DFT results

Experimentally, ErAl2 (Fd-3m) has a saturation moment per atom of 2.567 μB (single crystal, 2 K, SQUID magnetometry at 7 T along the easy axis [111]). At the r²SCAN level, ErAl$_{2}$ (space group P6/mmm, no. 191) (remark: 4f moments left out) shows a magnetic moment of 0.0 μB per atom.
At the r2SCAN, averaged at 300 K level, wolframite-type MgWO$_{4}$ (space group P2/c, no. 13) shows a mean hole mass of 3.53 mₑ.
At the r²SCAN level, KYO$_{2}$ (space group R$\bar{3}$m, no. 166) shows a binding energy of a hydrogen-like donor of 103.27 meV, an orbital radius of a hydrogen-like donor of 5.7 Å and a static permittivity that screens a point charge of 12.8.
According to RPBE, the V$_{3}$ReRu$_{4}$Ge$_{2}$ (0001) surface (space group R$\bar{3}$m, no. 166) has an adsorption energy of whole N2 in RPBE of -0.49 eV.
At the GGA-PBE level, the BaCu$_{2}$ (10$\bar{1}$1) surface (space group P6/mmm, no. 191) shows a work function of 2.7 eV.
At the r2SCAN+rVV10 level, Ca$_{3}$Sn$_{4}$S$_{7}$ (space group Imm2, no. 44) shows a magnetic moment of 0.0 μB per atom.
Measurements on Zn2GeO4 (R-3) find a volume of 13.41 Å³/atom (diffraction). According to r²SCAN, Zn2GeO4 (space group Imma) has a volume of 10 Å³ per atom.
At the r²SCAN level, HfO2: monoclinic HfO2 with 1 Ag, 2 N and 1 H added, and 3 O removed, structure d987ec shows an energy from the start of -0.19 eV.